DFT results

Calculations on CrB-type niobium monoboride with vdW-DF-C09 yield a calculated energy band gap of 0.00 eV. Experimentally, NbB (Cmcm) has a band gap of 0 eV (a metal, no gap).

Calculations on the (11-20) surface of wurtzite CdO (P63mc) (3.6 Å film) with HSEsol yield an ionization energy of 6.63 eV.

With SevenNet-l3i5+D3(BJ) (machine-learned potential), we obtain for a neutral Cd vacancy defect (Vac_Cd) (next to 3 S and 1 Se) in Cd3S2Se (No. 156) (supercell size: 24 atoms, reference: pure elements) a defect formation enthalpy ΔHf of 3.17 eV.

Calculations on intermetallic TiRhCoAl (No. 99) with DFT-PBEsol yield an elastic stiffness c13 of 154.7 GPa, an elastic stiffness c33 of 311.2 GPa, an elastic stiffness c44 of 89.47 GPa, a Hill-averaged Poisson ratio of 0.335, a polycrystalline P-wave velocity of 6.302 km s⁻¹ and a polycrystalline transverse sound velocity of 3.137 km s⁻¹.

With MACE-MPA-0 (machine-learned potential), we obtain for ordered Mg0.5Zn0.5SiO3 (No. 8) (remark: doubtful: the cell and its end members may not have kept one structure) an alloy formation enthalpy from the C2/m parent compounds MgSiO3 and ZnSiO3 of 4.982 meV per atom.

With DFT-PBEsol, we obtain for a (001)-oriented surface of CoPdGeSi (No. 4) (14.1 Å slab) a D(E) averaged from about 0.2 eV below to about 0.2 eV above EF of 0.475 states/eV per atom.

With DFT-r2SCAN, we obtain for barium metaniobate (No. 162) an elastic stiffness c33 of 91.50 GPa, an elastic stiffness c44 of 29.27 GPa, a max. Γ phonon freq. (computed cell) of 750.6 cm-1, a Hill-averaged Poisson ratio of 0.332, a polycrystalline P-wave velocity of 5.336 km s⁻¹ and a polycrystalline transverse sound velocity of 2.677 km s⁻¹.

With SevenNet-l3i5 (machine-learned potential), we obtain for the (100) surface of SrNi2As2 (I4/mmm) (6.2 Å film) a surface energy of 0.84 J/m2.

Calculations on a Ge atom occupying a Ga lattice site (Ge_Ga) (site 5 of 6) in Ga3As2Bi (No. 1) (substitution level 1/12) with DFT-PBEsol (remark: doubtful: it includes the strain energy of another functional's geometry) yield a substitution energy E_sub of 0.68 eV.

With DFT-PBE, we obtain for a (100)-oriented surface of monoclinic gallium(III) oxide (5.9 Å slab) a calculated smallest direct gap of 2.464 eV. In experiments on bulk Ga2O3 (β, C2/m), the smallest direct gap is 4.9 eV (ARPES).

With PBE+D3, we obtain for a (11-20)-oriented surface of GaAlO3 (gallium aluminum oxide) (No. 161) (7.3 Å slab) (remark: doubtful: it includes the strain energy of another functional's geometry) a surface energy of 2.04 J/m2.

Calculations on a (110)-oriented surface of intermetallic CoAgAl2 (No. 123) (8.1 Å slab) with DFT-PBE (remark: doubtful: it includes the strain energy of another functional's geometry) yield a surface energy of 1.33 J/m2.

Calculations on a Br atom occupying a Se lattice site (Br_Se) (site 2 of 6) in a sheet of ordered Zr0.75Hf0.25Se2 (substitution level 1/24) with PET-MAD-S 1.6 (machine-learned potential) yield a substitution energy E_sub of -0.21 eV.

With HSE06@PBE, we obtain for a (010)-oriented surface of tantala (No. 65) (13.0 Å slab) a calculated energy band gap of 2.79 eV. In experiments on bulk Ta2O5 (Amm2), the band gap is 4.0 eV (powder, diffuse reflectance).

With DFT-PBEsol, we obtain for the (010) surface of HfZr2CN2 (Imm2) (9.1 Å film) a D(E) averaged from about 0.2 eV below to about 0.2 eV above EF of 0.220 states/eV per atom.

Calculations on ordered SrCaSn0.75Ge0.25 (No. 6) with RPBE+D3 yield a reciprocal of the direction-averaged inverse hole effective mass of 0.368 m0.

With DFT-r2SCAN, we obtain for YInScAlO6 (No. 146) a calculated energy band gap of 4.11 eV.

With DFT-PBE, we obtain for GaAl2AsSb2 (No. 156) (remark: without LO-TO splitting) a highest optical phonon frequency at Γ of 340 cm-1.

Calculations on a (110)-oriented surface of intermetallic MgCuSn (No. 216) (8.7 Å slab) with DFT (LDA) yield a work function Φ of 4.49 eV.

With SevenNet-l3i5+D3(BJ) (machine-learned potential), we obtain for ordered Al0.5In1.5PO5 (No. 1) a bulk modulus B0 of 65 GPa.

With HSE03, we obtain for a 2D sheet of 2H-molybdenum ditelluride (No. 194) (1 layer thick) a calculated energy band gap of 1.35 eV. Experimentally, MoTe2 (P63/mmc) has an optical gap of 1.1 eV (monolayer, direct).

With DFT-PBE, we obtain for a neutral Sb antisite on the S site (Sb_S) (site 1 of 4) in KSbP2S7 (No. 5) (supercell size: 33 atoms, reference: pure elements) a defect formation enthalpy ΔHf of 1.71 eV.

With PBE+D3(BJ), we obtain for TaWS4 (P-6m2) (under +1% of biaxial strain in the (0001) plane) a D(E) averaged from about 0.4 eV below to about 0.4 eV above EF of 0.333 states/eV per atom.

Calculations on ordered Hf0.5Zr0.5PCl (No. 6) with PET-OMat-S+D3(BJ) (machine-learned potential) yield a polycrystalline shear modulus in the Voigt-Reuss-Hill approximation of 21.91 GPa, a modulus of elasticity (Hill average) of 53.95 GPa and a Hill-averaged Poisson ratio of 0.232.